Simulation summary

MACE-MPA-0 (machine-learned potential) gives O4SnTi (space group #119) a volume of 13.0 Å³/atom. GGA-PBEsol predicts that As2GaIn3NSb (space group #8) has a volume of 24.5 Å³/atom. AM05 predicts that GaNSc2Y (space group #123) has a volume of 17.8 Å³/atom. r2SCAN-L predicts that AlRbS2 (space group #15) has a volume of 27.8 Å³/atom. GGA-PBEsol gives BiOSe (space group #139) a volume of 20.3 Å³/atom. vdW-DF3-opt2 predicts that CdIn2SnAs4 (space group I-42m) has a volume of 28.5 Å³/atom. MACE-MPA-0 (machine-learned potential) gives Lu2MgZn (space group #123) a volume of 23.7 Å³/atom. LDA gives Al3PtSr (space group #107) a volume of 20.0 Å³/atom. GGA-PBEsol gives CoCuRh4Ti6 (space group #139) a volume of 14.1 Å³/atom. GGA-PBEsol gives AlBaSnZn2 (space group #42) a volume of 23.3 Å³/atom. GGA-PBEsol predicts that AuGaLiSc (space group #216) has a volume of 15.9 Å³/atom. r2SCAN+D4 predicts that As3In4N (space group #160) has a volume of 24.8 Å³/atom. LDA predicts that half-Heusler NaMgP (space group F-43m) has a volume of 20.3 Å³/atom. GGA-PBEsol predicts that BaGa4Zn3 (space group #123) has a volume of 19.7 Å³/atom. GGA-PBEsol gives C3NbVW (space group #38) a volume of 10.2 Å³/atom. r2SCAN+D3(BJ) gives zinc telluride (space group #164) a volume of 28.1 Å³/atom. In the lab, ZnTe (F-43m) shows a volume of 28.08 Å³/atom (diffraction). r²SCAN gives zinc-blende mercury(II) telluride (uniaxial [111] strain of +1%) a volume of 35.7 Å³/atom. Measurements on unstrained HgTe (F-43m) find a volume of 33.70 Å³/atom (diffraction). HSE12s gives Ba2Ca6LaSr3 (space group #107) a volume of 50.6 Å³/atom. LDA predicts that dibismuth triselenide (space group #11) has a volume of 29.3 Å³/atom. Experiment gives Bi2Se3 (R-3m) a volume of 28.38 Å³/atom (diffraction). PET-OMat-S (machine-learned potential) predicts that BaCo2As2 (space group Fmmm) has a volume of 20.0 Å³/atom. optB88-vdW predicts that TiNbTa4C6 (space group C2/m) has a volume of 11.0 Å³/atom. PET-OMAD-S (machine-learned potential) predicts that gallium orthoniobate (space group #82) has a volume of 25.0 Å³/atom. In experiments on GaNbO4 (C2), the volume is 12.59 Å³/atom (diffraction). r²SCAN predicts that Al3As4Ga2N (space group #160) has a volume of 20.1 Å³/atom. GGA-PBEsol predicts that CGeSi2 (space group #8) has a volume of 15.7 Å³/atom. GGA-PBEsol gives LiN2Ta (space group #122) a volume of 13.0 Å³/atom. GGA-PBEsol gives C2MoN4Nb4W (space group #8) a volume of 10.6 Å³/atom. LDA gives α-tungsten(VI) chloride (P = 2 GPa) a volume of 20.8 Å³/atom. In experiments on WCl6 (R-3) at ambient pressure, the volume is 25.50 Å³/atom (diffraction). r²SCAN gives AgAu3Cu2 (space group #12) a volume of 15.6 Å³/atom. GGA-PBEsol gives chalcopyrite MgSb2Sn a volume of 34.4 Å³/atom. AM05 gives CuV2Zn (space group #99) a volume of 12.9 Å³/atom. r2SCAN+rVV10 gives SeTe7W4 (space group #8) (uniaxial [001] strain of +0.8%) a volume of 25.2 Å³/atom. HSE12 predicts that Be2Se3TeZn2 (space group #6) has a volume of 21.2 Å³/atom.